According to DFT-HSE06, tetragonal Te3MoO12 (space group P4, no. 75) (constrained to the W3MoO12 lattice) has a calculated electronic band gap of 1.82 eV.

According to PW91, rhombohedral Y2PbTiO6 (space group R32, no. 155) has a me* of 2.48 mₑ.

According to DFT-r2SCAN, trigonal TiSiC2 (space group P3m1, no. 156) (biaxial ε∥ = +1.6%, (11-20) plane) (remark: doubtful: the k-points may have missed a band edge, or a crossing of bands) has a calculated electronic band gap of 1.39 eV.

According to AM05, trigonal purple plague (AuAl2) (space group P-3m1, no. 164) has a calculated electronic band gap of 0.00 eV. Measurements on AuAl2 (Fm-3m) find a band gap of 0 eV (a metal, no gap).

At the PET-OMAD-S (machine-learned potential) level, orthorhombic MoReS2Te2 (space group Imm2, no. 44) shows a mean atomic volume of 21.4 Å^3/atom.

At the GFN1-xTB (tight binding) level, rhombohedral ordered Hf0.25Ti0.75N (space group R-3m, no. 166) shows a mean atomic volume of 9.4 Å^3/atom.

According to TPSS, L12 lanthanum tristannide has a N(E) within ~0.2 eV of EF of 0.591 states/eV per atom.

According to DFT (LDA), orthorhombic indium monosulfide has a calculated Eg^dir of 1.417 eV. Measurements on InS (Pnnm) find a smallest direct gap of 2.58 eV (orthorhombic, single crystal, 10 K, optical absorption).

According to HSE06@PBE, a sheet of ZrPtS2Se2 (+3% uniaxial strain along a shortest lattice vector) has a calculated Eg^dir of 1.768 eV.

At the PET-MAD-S 1.6+D3(BJ) (machine-learned potential) level, WMoSe4 (space group P-6m2) (+1.2% biaxial strain in the (0001) plane) shows a total energy per atom referenced to zero strain of 3.747 meV per atom and a mean in-plane stress (negative in compression) of 2.350 GPa.

According to DFT-PBEsol, trigonal Ca2PH (space group P3m1, no. 156) (remark: doubtful) has a harmonic mean of the directional hole effective masses of 1.726 mₑ.

According to DFT-PBEsol, tetragonal YAl4N5 (space group I4/m, no. 87) (remark: without LO-TO splitting) has a highest phonon wavenumber at q = 0 (without LO–TO splitting) of 744 cm^-1.